Simulation summary

PBEsol gives rock-salt scandium monosulfide in Fm-3m (under uniaxial strain of +1.2% in the [110] direction) a volume of 17 Å³/atom. Measurements on unstrained ScS (Fm-3m) find a volume of 17.23 Å³/atom (diffraction).
r2SCAN predicts that MgCaRh2Ge2 in P4mm has a density of states within about 0.2 eV of the Fermi level of 0.443 states/eV per atom, a Drude plasma energy (mean over directions) of 3.744 eV, a Drude plasma energy (in the basal plane) of 3.803 eV, a Drude plasma energy (along c) of 3.625 eV, a resistivity times mean free path, ρλ (mean over directions) of 18.19 10⁻¹⁶ Ω m² and a resistivity times mean free path, ρλ (in the basal plane) of 17.28 10⁻¹⁶ Ω m².
r2SCAN predicts that AlMn2Si in P4/mmm (remark: doubtful: the cells may be in different spin or electronic states, so their differences needn't come from the stated change) has an energy of formation of -0.2 eV/atom.
HSE06 predicts that L12 Pd3Ti in Pm-3m (biaxial ε_∥ = +1.5%, (111) plane) (remark: doubtful: the average over energy may be far from the value at the Fermi level itself, and can even change the other way) has a density of states within about 0.2 eV of the Fermi level of 0.316 states/eV per atom.
LDA gives CuInSe2 in P3m1 a lowest optical phonon at the zone centre (negative if imaginary) of 32.99 cm⁻¹.
PBEsol gives CdSe2Zn in Pmc2_1 an energy of formation of -0.6 eV/atom.
vdW-DF2 predicts that Co4TaW in Cmmm has a density of states within about 0.2 eV of the Fermi level of 1.504 states/eV per atom, a spin polarisation near the Fermi level of -62.17 % and a largest spin moment on one atom of 0.721 μB.
PBEsol gives PdPtRhZr in Pmmm a volume of 15 Å³/atom.
MACE-MPA-0+D3(BJ) (machine-learned potential) gives Ca4Bi6O13 in Amm2 (at 10 GPa) a lowest optical phonon at the zone centre (negative if imaginary) of 59.81 cm⁻¹.
SCAN gives LaBiSc2O6 in Imm2 (remark: doubtful) a hole mass (harmonic mean over directions) of 2.804 m_e.
SCAN predicts that CdMgTe4Zn2 in Amm2 has a calculated smallest direct gap of 1.510 eV.
SevenNet-0 (machine-learned potential) gives Co2Si2Ge in P-3m1 a volume of 13 Å³/atom.